Computed values

formula, symmetry, theory, volume [Å3/atom], experiment
orthorhombic calcium orthoplumbate, Pbam, PET-OMAD-S (machine-learned potential), 13.7, volume 13.73 Å³/atom (diffraction)